Within MACE-MPA-0 (machine-learned potential), A15 Mo3Ge (Pm-3n) (at 6 GPa) is found to have a volume per atom of 15.0 Å^3/atom.
monoclinic ZrVSe4 (P2/m, No. 10) was studied in rev-vdW-DF2, where its volume per atom equals 22.2 Å^3/atom.
Within CHGNet 0.3.0 (machine-learned potential), Sr3WO6 (Fm-3m) (at 3 GPa) is found to have a volume per atom of 15.5 Å^3/atom.
orthorhombic Sr3Ca3Zn2 (Pmma, No. 51) was studied in PET-OMat-S (machine-learned potential), where its volume per atom equals 37.6 Å^3/atom.
Within DFT-PBEsol, triclinic Hg2SnGeSb3P (P1, No. 1) (pressure: 2 GPa) is found to have a volume per atom of 29.0 Å^3/atom.
hexagonal Ti4GeC2Se (P-6m2, No. 187) was studied in DFT-PBEsol, where its volume per atom equals 13.1 Å^3/atom.
Within PET-OMat-S (machine-learned potential), Tl2AsBi (I-42d) (+2.4% biaxial strain in the (110) plane) is found to have a volume per atom of 38.5 Å^3/atom.
Within hybrid DFT (HSE06), Ru2NiSn (P4/mmm) is found to have a volume per atom of 14.1 Å^3/atom.
Within rVV10, monoclinic TaCl3Br (C2/m, No. 12) is found to have a volume per atom of 25.8 Å^3/atom.
orthorhombic IrTl2AsO8 (Cmmm, No. 65) was studied in DFT (r2SCAN), where its volume per atom equals 12.4 Å^3/atom.
Within HISS, trigonal ScAlSi2 (P-3m1, No. 164) is found to have a volume per atom of 17.6 Å^3/atom.
Within DFT-PBEsol, SrCu2SiTe4 (I222) is found to have a volume per atom of 27.6 Å^3/atom.
rhombohedral MgHg2ZnTe4 (R3m, No. 160) was studied in SCAN+rVV10, where its volume per atom equals 32.1 Å^3/atom.
HfTa2Cu3Zn6 (Cmm2) was studied in PET-OMat-S (machine-learned potential), where its volume per atom equals 15.0 Å^3/atom.
Within PET-MAD-S 1.6+D3(BJ) (machine-learned potential), rhombohedral MgZnSe2 (R3m, No. 160) is found to have a volume per atom of 24.1 Å^3/atom.
In experiments on unstrained Ta2O5 (Pmmm), the volume is 12.73 Å³/atom (diffraction). orthorhombic Ta2O5 (Pbam, No. 55) (+2% uniaxial strain parallel to [100]) was studied in DFT-PBEsol, where its volume per atom equals 17.7 Å^3/atom.